First-principles data

Task: estimate the LAK result for Al2SnTe (I-42d) (on the lattice of Al2SnSe).
Answer: direction-averaged hole mass mh (harmonic mean) 0.246 m_e

Task: estimate the PBEsol result for PbMoO4 (I41/a) (at 16 GPa).
Answer: direction-averaged hole mass mh (harmonic mean) 0.912 m_e, C11 173.7 GPa, C12 171.2 GPa, C13 98.25 GPa and C33 150.3 GPa
Measurements on PbMoO4 (I41/a) at ambient pressure find a C13 of 52.8 GPa (experiment of Coquin 1971). Measurements on PbMoO4 (I41/a) at ambient pressure find a C11 of 109.2 GPa (single crystal), a C12 of 68.3 GPa (single crystal) and a C33 of 91.7 GPa (single crystal).